Calculated properties

Experiment gives CoFe (ordered CsCl type, Pm-3m) an ordered moment of 3.05 μB (for Fe, approximate). Within DFT-PBEsol, CoFe in Cmmm is found to have an electronic density of states near the Fermi level (within about 0.2 eV) of 0.854 states/eV per atom, a mean Fermi velocity ⟨vF⟩ of 3.700 10⁵ m/s, a near-EF spin polarization of -63.51 % and a largest on-site spin moment of 2.603 μB. A neutral P monovacancy (next to 1 Al and 3 Ga) in GaAlNP in P3m1 (-1% biaxial epitaxial strain on (0001) (ordered-phase indexing), 32-atom simulation cell) was studied in DFT (LDA) (remark: doubtful), where its total magnetic moment per cell equals 0.329 μB and its largest on-site spin moment equals 0.034 μB. Within DFT-PBE, neutral interstitial H in Mn5O8 in C2/m (simulation box of 26 atoms) (remark: doubtful: the moment doesn't fit the electron count, so bands are partly filled on this k-mesh) is found to have a calculated electronic gap between occupied and empty levels of 0.000 eV. Sn3Ge3SeS2Te3 in Cm was studied in DFT (LDA), where its E_form equals -0.34 eV per atom. N substituting for B in LaRh3B in Pm-3m (1 in 8) was studied in DFT-PBEsol (remark: doubtful), where its electronic density of states near the Fermi level (within about 0.4 eV) equals 0.467 states/eV per atom. In experiments on GeS (orthorhombic (GeS-type, Pnma)), the ionisation energy is 5.7 eV (photoemission). Within rev-vdW-DF2, a sheet of orthorhombic GeS in Pnma (1 layer) is found to have an ionization energy of 5.11 eV. The (001) surface of Sc2AlAs3 in Immm (17.2 Å film) was studied in DFT-PBEsol (remark: doubtful: it includes the strain energy of another functional's geometry), where its surface energy γ equals 1.26 J/m². Si substituting for Al in GaAlO3 in R3c (1 in 8) was studied in DFT-PBEsol, where its ΔE_sub equals 3.43 eV. A neutral native Al interstitial in Mg3Al2N4 in C2/c (simulation box of 36 atoms) was studied in vdW-DF-C09, where its calculated largest Eg near the Fermi energy equals 1.856 eV and its calculated electronic gap between occupied and empty levels equals 0.000 eV. Within DFT-r2SCAN, LiCdPtSn in F-43m is found to have an atomic volume of 17.5 Å³ per atom. A neutral Si vacancy (next to 2 Si, 3 Ti and 4 Zr) in ZrTiSi2 in Pmn21 (32-atom cell) was studied in DFT-PBEsol, where its electronic density of states near the Fermi level (within about 0.4 eV) equals 0.502 states/eV per atom. Within WC, a neutral Ca monovacancy in calcite calcium carbonate (simulation box of 40 atoms) is found to have a total magnetic moment per cell of 2 μB and a largest on-site spin moment of 0.093 μB. A neutral Si monovacancy (site 1 of 5) in SnSi13 in R3 (simulation box of 42 atoms) was studied in DFT-r2SCAN (remark: doubtful), where its total magnetic moment per cell equals 0.500 μB and its largest on-site spin moment equals 0.035 μB. A (110) film of YScN2 (about 10 Å thick ({100} on the underlying cubic axes), with In for the outermost Y) was studied in DFT-HSE06, where its CBM depth below vacuum equals 3.50 eV. Within PBE+D3(BJ), a Zn-on-Ga substitution (site 2 of 3) in ordered In0.25Ga0.75Se in P3m1 (on 1 of 12 sublattice sites) is found to have a ΔE_sub of 0.64 eV. As measured, NiGe (Pnma) has a volume of 13.40 Å³/atom (diffraction). orthorhombic nickel germanide was studied in DFT-PBE, where its atomic volume equals 13.7 Å³ per atom. Within WC, TaNbP2O10 in P4mm is found to have an atomic volume of 11.9 Å³ per atom. SnGeSeTe in Cm was studied in DFT-PBE (remark: doubtful: it includes the strain energy of another functional's geometry), where its E_form equals -0.22 eV per atom. Within DFT-r2SCAN, a neutral Al vacancy (site 2 of 2) in SrAl4O7 in C2/c (24-atom cell) is found to have a total magnetic moment per cell of 3 μB and a largest on-site spin moment of 0.699 μB. Within DFT-PBE, the (001) surface of AgP2 in P21/c (10.7 Å film) is found to have a CBM depth below vacuum of 5.06 eV. Within PET-OMat-S (machine-learned potential), a Br-on-S substitution (next to 3 W) in TaWS2Se2 in P3m1 (on 1 of 8 sublattice sites) (remark: doubtful: it includes the strain energy of another functional's geometry) is found to have a ΔE_sub of 1.30 eV. Within PBE+rVV10L, ScTaGa2As2(110) surface in F222 (thickness t = 6.6 Å) is found to have an electronic density of states near the Fermi level (within about 0.2 eV) of 0.372 states/eV per atom. Within DFT-PBEsol, a 2D sheet of GeCrTe3 is found to have an ionization energy of 4.87 eV. Within DFT-PBEsol, α-iron(111) surface (thickness t = 7.2 Å) (remark: doubtful) is found to have a magnetic moment per atom of 2.46 μ_B/atom.